{"formula": "Sn7Ge3PbSi", "sg": "P3m1", "xc": "PET-OMat-S (machine-learned potential)", "lowest optical phonon at the zone centre (negative if imaginary) [cm⁻¹]": 23.48}
{"formula": "FePdNi4", "sg": "F-43m", "xc": "HSE06", "remark": "doubtful: the run may have ended in a false, metastable or unconverged electronic or spin state", "lowest optical phonon at the zone centre (negative if imaginary) [cm⁻¹]": 50.40}
{"formula": "LaSF", "sg": "Pnma", "xc": "PBEsol", "lowest optical phonon at the zone centre (negative if imaginary) [cm⁻¹]": 45.15, "mean lattice thermal conductivity at 300 K [W/(m K)]": 5.211, "mean lattice thermal conductivity at 300 K with a single isotope of each element [W/(m K)]": 5.215}
{"formula": "In5N4Sb", "sg": "I-4", "xc": "PET-OMat-S (machine-learned potential)", "lowest optical phonon at the zone centre (negative if imaginary) [cm⁻¹]": 68.96}
{"formula": "VMnAl2", "sg": "F-43m", "xc": "MACE-MPA-0 (machine-learned potential)", "lowest optical phonon at the zone centre (negative if imaginary) [cm⁻¹]": 159.9}
{"formula": "CaNi2Ga", "sg": "P6_3/mmc", "xc": "PBEsol", "lowest optical phonon at the zone centre (negative if imaginary) [cm⁻¹]": 45.42, "resistivity from phonons at 300 K (in the basal plane) [μΩ cm]": 8.879, "resistivity from phonons at 300 K (along c) [μΩ cm]": 37.11, "electron-phonon coupling constant λ": 0.322, "electrons' mean free path at 300 K [nm]": 8.444}
{"formula": "TaGeSe2", "sg": "P-6m2", "xc": "HISS", "lowest optical phonon at the zone centre (negative if imaginary) [cm⁻¹]": 48.35}
{"formula": "Sr2MgPbTe4", "sg": "P2/m", "xc": "PBEsol", "lowest optical phonon at the zone centre (negative if imaginary) [cm⁻¹]": 39.31, "mean electronic relative permittivity": 8.869, "long-wavelength refractive index (mean over directions)": 2.978}
{"formula": "ScPdCuGe2", "sg": "I-4m2", "case": "-3.6% biaxial strain in the (001) plane", "xc": "SevenNet-l3i5 (machine-learned potential)", "lowest optical phonon at the zone centre (negative if imaginary) [cm⁻¹]": 80.59}
{"formula": "TaW2Mo", "sg": "Immm", "case": "at 4 GPa", "xc": "r2SCAN", "lowest optical phonon at the zone centre (negative if imaginary) [cm⁻¹]": 157.7}
{"formula": "Hf3STe5", "sg": "P3m1", "xc": "r²SCAN+rVV10", "lowest optical phonon at the zone centre (negative if imaginary) [cm⁻¹]": 17.13}
{"formula": "Rh2CdHg3", "sg": "Cmmm", "xc": "PBEsol", "lowest optical phonon at the zone centre (negative if imaginary) [cm⁻¹]": 67.67}
{"formula": "Sc2ZrGa", "sg": "P4/mmm", "xc": "HSE06", "lowest optical phonon at the zone centre (negative if imaginary) [cm⁻¹]": 118.8}
{"formula": "AlGaN2", "sg": "R3m", "xc": "r2SCAN", "lowest optical phonon at the zone centre (negative if imaginary) [cm⁻¹]": 117.8, "mean electronic relative permittivity": 4.802, "long-wavelength refractive index (mean over directions)": 2.191, "birefringence (extraordinary less ordinary index)": -0.006, "experimental value": "Al0.5Ga0.5N (alloy, P63mc): electronic permittivity 4.4 (film, in the basal plane, infrared ellipsometry)"}
{"formula": "NiAl3", "sg": "C2/m", "case": "+2% uniaxial strain along [100], other dimensions held", "xc": "HSE06", "remark": "doubtful: it relaxed to a cell whose proportions differ from the given one's by over 8%", "lowest optical phonon at the zone centre (negative if imaginary) [cm⁻¹]": 109.9}
{"formula": "Cd7S2Se2Te3", "sg": "R3m", "xc": "r2SCAN", "lowest optical phonon at the zone centre (negative if imaginary) [cm⁻¹]": 17.11, "mean lattice thermal conductivity at 300 K [W/(m K)]": 3.452, "lattice thermal conductivity across the c axis at 300 K [W/(m K)]": 3.533, "lattice thermal conductivity along the c axis at 300 K [W/(m K)]": 3.290, "mean lattice thermal conductivity at 300 K with a single isotope of each element [W/(m K)]": 3.502}